r²SCAN+rVV10 run on triclinic Li2(NH3)CN2 (P1) finished: volume per atom = 10.6 Å^3/atom
r²SCAN+rVV10 run on triclinic TlTaBr8 (P-1) finished: volume per atom = 31.0 Å^3/atom
r2SCAN run on trigonal SrSc2ZrS6 (P-31m) finished: volume per atom = 25.8 Å^3/atom
r²SCAN+rVV10 run on Li2NiC (P6/mmm) finished: volume per atom = 11.7 Å^3/atom
r²SCAN+rVV10 run on beta-gallium oxyhydroxide finished: volume per atom = 7.8 Å^3/atom [lab value: GaO(OH) (Pnma): volume 8.19 Å³/atom (diffraction)]
r2SCAN run on TlBiO2 (Pm) finished: volume per atom = 21.1 Å^3/atom
r2SCAN run on monoclinic TlBa2TaO6 (C2/m) finished: volume per atom = 14.9 Å^3/atom
r²SCAN+rVV10 run on orthorhombic Ho2CuSn2Sb2 (Amm2), spin-restricted finished: volume per atom = 24.5 Å^3/atom
PBE run on orthorhombic MgAuAl (Pnma) finished: volume per atom = 18.4 Å^3/atom
r²SCAN+rVV10 run on CuAu3S2 (R-3m) finished: volume per atom = 22.9 Å^3/atom
r2SCAN run on Pd2Sn (Pnma) finished: volume per atom = 16.8 Å^3/atom
r2SCAN run on L10 MnIr (P4/mmm) finished: volume per atom = 13.6 Å^3/atom [lab value: volume 13.53 Å³/atom (diffraction)]
r²SCAN+D4 run on orthorhombic CuHS (Pnma) finished: volume per atom = 12.8 Å^3/atom
r2SCAN run on tetragonal Mg2Pt3Al (P4/mmm) finished: volume per atom = 15.1 Å^3/atom
r²SCAN+rVV10 run on orthorhombic SnIF (Pnma) finished: volume per atom = 26.9 Å^3/atom
optB86b-vdW run on orthorhombic germanium monotelluride (GeTe) (Pmn2_1) finished: volume per atom = 27.2 Å^3/atom [lab value: GeTe (Fm-3m): volume 26.81 Å³/atom (diffraction)]
r²SCAN+rVV10 run on trigonal caesium oxide (Cs2O) (P-3m1) finished: volume per atom = 32.4 Å^3/atom [lab value: Cs2O (R-3m): volume 33.10 Å³/atom (diffraction)]
rev-vdW-DF2 run on trigonal Zr2PS2 (P-3m1) finished: volume per atom = 21.1 Å^3/atom
rev-vdW-DF2 run on trigonal Sb2PoTe2 (P-3m1) finished: volume per atom = 34.3 Å^3/atom
r2SCAN run on LiMgN (Pnma) finished: volume per atom = 10.3 Å^3/atom
r2SCAN run on cubic Li3CuCl4 (Pm-3m) finished: volume per atom = 16.7 Å^3/atom
r2SCAN run on tetragonal BaSrCu4As4 (P4mm) finished: volume per atom = 19.2 Å^3/atom
r2SCAN run on hexagonal NaCdP (P6_3/mmc) finished: volume per atom = 22.6 Å^3/atom
r²SCAN+rVV10 run on trigonal Ta3SeI4Br3 (P3m1) finished: volume per atom = 28.9 Å^3/atom